Calculated properties

Q: What does rev-vdW-DF2 give for Heusler Cu2NiSn?
A: The volume is 13.8 Å³ per atom.
When it is measured, the volume is 13.26 Å³/atom (diffraction).

Q: What does r2SCAN+rVV10 give for A15 Zr3Au?
A: The volume is 20.7 Å³ per atom.
Experiment gives Zr3Au (Pm-3n) a volume of 20.64 Å³/atom (diffraction).

Task: estimate the HSE06 result for NaCl-type barium telluride.
Answer: volume 43.6 Å³ per atom
When it is measured, the volume is 42.62 Å³/atom (diffraction).

Q: What does RPBE give for Lu5Si3 (space group P63/mcm, No. 193)?
A: The volume is 23.1 Å³ per atom.
Experimentally, it has a volume of 22.35 Å³/atom (diffraction).

Task: estimate the vdW-DF2 result for neodymium ditelluride (space group P4/nmm, No. 129).
Answer: volume 34.5 Å³ per atom
In the lab, it shows a volume of 29.30 Å³/atom (diffraction).

Q: What does rVV10 give for pyrite-type ruthenium disulfide?
A: The volume is 15.6 Å³ per atom.
As measured, RuS2 (Pa-3) has a volume of 14.72 Å³/atom (diffraction).

Q: What does HSE06+D3 give for lead tetraborate (space group Pmn21, No. 31)?
A: The volume is 8.4 Å³ per atom.
In the lab, it shows a volume of 8.58 Å³/atom (293 K, diffraction).

Q: What does HSE06+D3 give for antifluorite sodium sulfide (space group Fm-3m, No. 225)?
A: The volume is 21.4 Å³ per atom.
In the lab, it shows a volume of 23.39 Å³/atom (diffraction).

Task: estimate the PBE+D3 result for Ba2Cu3O4Cl2 (space group I4/mmm).
Answer: volume 19.2 Å³ per atom
When it is measured, the volume is 19.10 Å³/atom (diffraction).

Task: estimate the vdW-DF2 result for akimotoite (magnesium metasilicate).
Answer: volume 9.3 Å³ per atom
In the lab, it shows a volume of 8.75 Å³/atom (diffraction).

Task: estimate the PBEsol result for erbium monosilicide (space group Cmcm, No. 63).
Answer: volume 20.3 Å³ per atom
Experimentally, it has a volume of 20.49 Å³/atom (diffraction).

Task: estimate the r2SCAN result for brucite Mg(OH)2 (space group P-3m1).
Answer: volume 8.0 Å³ per atom
Experimentally, it has a volume of 8.20 Å³/atom (diffraction).

Task: estimate the rVV10 result for sodium trititanate (space group P21/m, No. 11).
Answer: volume 12.4 Å³ per atom
When it is measured, the volume is 12.16 Å³/atom (diffraction).

Task: estimate the vdW-DF-cx result for Hf2SnC MAX phase (space group P63/mmc).
Answer: volume 17.0 Å³ per atom

Q: What does RPBE give for A15 Nb3Au?
A: The volume is 18.3 Å³ per atom.
In the lab, it shows a volume of 17.56 Å³/atom (diffraction).

Task: estimate the LDA result for cubic lanthanum oxide (space group Ia-3, No. 206).
Answer: volume 17.5 Å³ per atom
When it is measured, the volume is 18.62 Å³/atom (diffraction).